First-principles data

PET-OMat-S (machine-learned potential) run on Mo1 Se1 Te1, freestanding sheet (remark: without LO-TO splitting) finished: highest-frequency Γ mode without LO–TO splitting = 314 cm-1
optB86b-vdW run on Ge1 O4 Si1 [P1], P1 chemical order, 50% hetero-pairs (remark: doubtful: it includes the strain energy of another functional's geometry) finished: relative energy vs. the C2 ordering with 75% heteroatomic pairs = -16.33 meV/atom
WC run on Hf3 Si8 Zr5 [Pm], lattice parameters set to Hf3Ti5Si8 values finished: DOS within ~0.4 eV of EF = 0.254 states/eV per atom
r2SCAN+rVV10 run on C2 Ta1 Ti1 [Pmmn] finished: DOS within ~0.2 eV of EF = 0.282 states/eV per atom
DFT (r2SCAN) run on Au2 Co1 Ni1 Sn4 [P2/m], biaxial ε∥ = +1%, (100) plane finished: longest Au–X distance (X = first-shell neighbor) = 2.875 Å, out-of-plane strain normal to (100) = -0.710 %
DFT (PBEsol) run on Al2 Ca1 O6 Sn1 [R32] finished: electron band mass = 0.29 m0
revPBE run on Ge2 S1 Se2 Sn2 Te1 [Pm], under 1.5 GPa finished: calculated Eg = 0.23 eV
HSE06@PBE run on Si11 Sn1 [Cm] (remark: doubtful: the step to a band edge, which was taken from another method's bands, may not hold here) finished: calculated Eg^dir = 0.926 eV
AM05 run on Au1 Fe1 H6 K2 [P4/mmm] finished: formation energy per atom = 0.01 eV per atom
DFT (LDA) run on N3 Nb1 Ta1 V1 [P3m1], under uniaxial strain of -1.5% in the [0001] direction finished: a = 2.859 Å, c = 8.157 Å, D_calc = 10.55 g/cm³, mean nearest-neighbour (NN) spacing = 2.123 Å, shortest V–neighbor distance in the first coordination shell = 2.077 Å, longest V–X distance (X = first-shell neighbor) = 2.083 Å
r2SCAN+rVV10 run on CdI2-type hafnium diselenide, -1.5% [11-20] uniaxial strain, lateral dimensions fixed finished: calculated Eg^dir = 1.638 eV; vs observed: unstrained HfSe2 (1T, P-3m1): smallest direct gap = 2.02 eV (reflectivity)
DFT (PBEsol) run on Fe1 Mn1 Ni1 [P3m1], under uniaxial strain of -2.25% in the [0001] direction finished: ⟨ε⊥⟩ = 0.433 %
DFT (PBEsol) run on TiSi2C3 [P3m1], -3% biaxial strain in the (0001) plane finished: harmonic average of the effective mass of holes over crystal directions = 0.836 m0, total energy per atom referenced to zero strain = 30.04 meV/atom, avg. in-plane stress (+ = tension) = -15.15 GPa
DFT (PBEsol) run on Nb1 O6 Sr2 Zr1 [I4/m] finished: volume per atom = 13.3 Å3/atom
DFT (LDA) run on MgAl2 [P-3m1], on the lattice of CdAl2 (remark: doubtful) finished: DOS within ~0.2 eV of EF = 0.354 states/eV per atom
MACE-MPA-0 (machine-learned potential) run on Co4 Pd1 Si10 [I4/mmm] finished: polycrystalline shear modulus in the Voigt-Reuss-Hill approximation = 54.03 GPa, VRH Young's modulus = 147.0 GPa, C11 = 273.1 GPa, C12 = 100.6 GPa, C13 = 155.1 GPa, C33 = 215.8 GPa
DFT (r2SCAN) run on B1 Ga1 P1 Sb1 [R3m] finished: calculated Eg^dir = 1.415 eV
DFT (PBE) run on cubic CsGeBr3 [Pm-3m], at 0.5 GPa finished: calculated Eg^dir = 0.664 eV
PW91 run on As2 In5 P3 [R3m], under 3 GPa finished: calculated Eg = 0.17 eV; vs observed: As2 In5 P3 (alloy, F-43m): band gap = 0.93 eV (film, 4 K, photoluminescence)
MACE-MPA-0 (machine-learned potential) run on Au2 In3 Pd2 Sn1 [Amm2], +2.4% [001] uniaxial strain, lateral dimensions fixed finished: total energy per atom referenced to zero strain = 3.969 meV/atom, σ (uniaxial, tension positive) = 2.462 GPa
hybrid DFT (HSE06) run on Al2 Ga1 P3 [Imm2] finished: calculated Eg = 2.32 eV
PET-MAD-S 1.6 (machine-learned potential) run on C3 Si2 Sn3 [Pm] finished: B0 = 114 GPa
MACE-MPA-0 (machine-learned potential) run on MgZn2-type HfAl2, biaxial ε∥ = +1%, (0001) plane finished: total energy per atom referenced to zero strain = 3.037 meV/atom, avg. in-plane stress (+ = tension) = 2.751 GPa
GFN1-xTB (tight binding) run on Al1 Ga2 In1 P4 [Pm], biaxial ε∥ = +0.5%, (010) plane finished: total energy per atom referenced to zero strain = 0.475 meV/atom, avg. in-plane stress (+ = tension) = 0.678 GPa
DFT (PBEsol) run on Ga1 In2 N5 Sc2 [R3m], biaxial ε∥ = -0.5%, (0001) plane finished: out-of-plane strain normal to (0001) = 0.255 %
DFT (LDA) run on Al1 Ga1 La2 O6 [P4/mmm] finished: volume per atom = 10.9 Å3/atom
PET-MAD-S 1.6 (machine-learned potential) run on Sc3In2N5 [R-3m], -1.5% biaxial strain in the (0001) plane finished: total energy per atom referenced to zero strain = 7.866 meV/atom, avg. in-plane stress (+ = tension) = -7.280 GPa
r2SCAN+rVV10 run on SnGe2Te2Se [P1] (remark: doubtful: it includes the strain energy of another functional's geometry) finished: formation energy per atom = -0.15 eV per atom
PET-OMat-S (machine-learned potential) run on Mg2Hg4S5Se [P3m1] finished: wavenumber of the lowest-lying optical phonon at the Brillouin zone centre (negative if imaginary) = 19.84 cm-1
r2SCAN+D3(BJ)-ATM run on aluminum monosulfide [P6_3mc], lattice parameters set to GaS values (remark: without LO-TO splitting) finished: highest-frequency Γ mode without LO–TO splitting = 501 cm-1
DFT (PBEsol) run on Ge1 Ni2 Pt2 Si3 [Pm], biaxial ε∥ = -1.6%, (001) plane finished: longest Ni–X distance (X = first-shell neighbor) = 2.967 Å, out-of-plane strain normal to (001) = 1.815 %
GW (G0W0@PBEsol) run on tetragonal bismuth chloride oxide finished: calculated Eg^dir = 3.806 eV; vs observed: smallest direct gap = 3.5 eV (298 K, optical absorption)